| Formula | Space group | System | Method | Remark | Result | experiment |
|---|---|---|---|---|---|---|
| cubic BaSnO₃ | - | - | PBE | - | static εr 24.6 | static permittivity = 20 (perovskite, ceramic) |
| triclinic CuWO₄ | - | - | rev-vdW-DF2 | - | bulk elastic modulus 106 GPa | bulk modulus = 139 GPa (triclinic cuproscheelite, high-pressure powder x-ray diffraction) |
| rhombohedral NaLuS₂ | R-3m | - | PBE0 | - | ΔHf -2.03 eV/atom | - |
| orthorhombic LuFeO₃ | - | - | vdW-DF-cx | in its own antiferromagnetic order | net magnetization 0.00 μB/atom | saturation moment per atom = 0.0108 μB (orthoferrite, in a saturating field, weak ferromagnetic moment of canted antiferromagnet) |
| FeSi2 | Cmce | - | r²SCAN | - | longitudinal elastic wave velocity 8.81 km s⁻¹; transverse speed of sound 5.39 km s⁻¹; θD 769 K | Debye temperature = 630 K (0 K, calorimetric, heat capacity) |
| K2Te | Fm-3m | - | PBEsol | - | calculated direct gap Eg^dir 2.23 eV | - |
| cubic Ta | Im-3m | - | revPBE | - | unit cell dimension a 3.333 Å | a = 3.306 Å (bcc, 293 K) |
| orthorhombic CoP | - | - | rev-vdW-DF2 | - | net magnetization 0.00 μB/atom | - |
| rock-salt SrS | - | - | r²SCAN+D4 | without LO-TO splitting | maximum zone-center phonon frequency (no LO-TO splitting) 188 1/cm | zone-centre TO phonon = 185 cm⁻¹ |
| orthorhombic Cs₂AgF₄ | Cmce | - | revTPSS | - | net magnetization 0.14 μB/atom | saturation moment per atom = 0.1143 μB (K2NiF4-type layered perovskite, powder, 5 K, field-magnetization scan) |
| IrO2 | P42/mnm | - | r²SCAN | - | atomic volume 10.6 Å³ per atom | volume = 10.68 Å³/atom (diffraction) |
| AlB2-type ScB₂ | - | - | HSEsol | - | bulk elastic modulus 208 GPa | bulk modulus = 196 GPa (powder, high-pressure X-ray diffraction) |
| cubic CeB₆ | Pm-3m | - | RPBE | - | μ_spin(Ce) 0.79 μB | ordered moment = 0.7 μB (CaB6 type, for Ce, 1.3 K) |
| hexagonal Be₃Al₂Si₆O₁₈ | P6/mcc | - | optB88-vdW | - | atomic volume 11.9 Å³ per atom | volume = 11.64 Å³/atom (diffraction) |
| rhombohedral PtTe | R-3m | - | MS2 | - | ΔHf -0.37 eV/atom | - |
| scheelite-type CaMoO4 | I41/a | - | LDA | - | highest Γ-point phonon frequency including LO-TO splitting 915 1/cm | - |
| diamond cubic Si | Fd-3m | - | r²SCAN | - | bulk elastic modulus 97 GPa | bulk modulus = 99 GPa (diamond) |
| orthorhombic As₂O₅ | - | - | HSE06 | - | ΔHf -1.14 eV/atom | formation enthalpy = -217.9 kcal/mol (291 K) |
| HgCl2 | Pnma | - | PET-OMat (a learned potential that was trained on PBE), at its own relaxed structure and not DFT's | - | ΔHf -0.59 eV/atom | formation enthalpy = -224.3 kJ/mol (298.15 K) |
| BaTi5O11 | P21/c | on the r2SCAN+rVV10 structure | r²SCAN | of the electrons alone, at long wavelengths | refractive index n 2.33; linear birefringence 0.0713 | - |
| rock-salt CsH | - | - | MS2 | - | unit cell dimension a 6.389 Å | a = 6.39 Å (rock salt) |
| Bi3FeMo2O12 | C2/c | - | PBE+D3 | D3 may have made this false | μ_spin(Fe) 3.57 μB | - |
| orthorhombic BaHgSe₂ | Pmc2₁ | based on the r²SCAN-rVV10 crystal structure | HISS | - | calculated direct gap Eg^dir 1.89 eV | band gap = 1.56 eV (optical diffuse reflectance spectroscopy) |
| monoclinic CoP₂ | P2₁/c | - | PBEsol | - | atomic volume 12.7 Å³ per atom | - |